According to PBEsol+D3, the (110) surface of rutile ZnF2 [P42/mnm] (6.8 Å film) has a surface energy of 0.78 J/m². According to DFT (r2SCAN), trigonal HgSb$_{2}$O$_{6}$ [P$\bar{3}$1m, trigonal] has a volume of 13.3 Å³ per atom. According to DFT-PBEsol, rhombohedral Al$_{2}$O$_{3}$ [R$\bar{3}$, rhombohedral] has a volume of 9.1 Å³ per atom. In the lab, Al2O3 (R-3c) shows a volume of 8.50 Å³/atom (diffraction). According to LAK, trigonal Si$_{2}$GeSn [P3m1, trigonal] has a density of states within about 0.4 eV of the Fermi level of 0.065 states/eV per atom. According to rigid-ion Morse (force field), MgZnSnGeO6 [R3] has an energy of mixing from MgZnSn2O6 and MgZnGe2O6 in the R3 structure of 11.28 meV/atom. According to MACE-MPA-0+D3(BJ) (machine-learned potential), the (110) surface of cubic AlSb (slab thickness = 8.7 Å) has a surface energy of 0.72 J/m². According to DFT (r2SCAN), the (001) surface of orthorhombic PtSn$_{4}$ [Ccce, orthorhombic] (slab thickness = 9.6 Å) has a work function of 4.49 eV. Measurements on PtSn4 (orthorhombic PtSn4, Ccce) find a work function of 4.7 eV (film, (010) face, photoemission secondary electron cut-off). According to HSE03, the (100) surface of orthorhombic TiSiO$_{4}$ [Cmmm, orthorhombic] (slab thickness = 15.6 Å) has a theoretical smallest direct gap of 2.196 eV. At the DFT-PBE level, rhombohedral Na$_{2}$TaNbO$_{6}$ [R3, rhombohedral] shows an energy of mixing from NaNbO3 and NaTaO3 in the R3c structure of 2.253 meV/atom. At the DFT-PBEsol level, orthorhombic LaPdPt$_{4}$ [Cmmm, orthorhombic] shows a formation energy of -0.69 eV per atom. At the DFT-PBEsol level, the (11$\bar{2}$0) surface of WC-type TaN (slab thickness = 10.2 Å) shows a density of states within about 0.2 eV of the Fermi level of 0.419 states/eV per atom. According to PBE+D3(BJ), a nanosheet of monoclinic BiSb$_{3}$Se$_{2}$Te$_{4}$ [Cm, monoclinic] (N = 2 layers) has a mean distance to the nearest neighbour of 2.985 Å, a height between the outermost atoms of 17.02 Å and a mean spacing of the layers of 9.891 Å.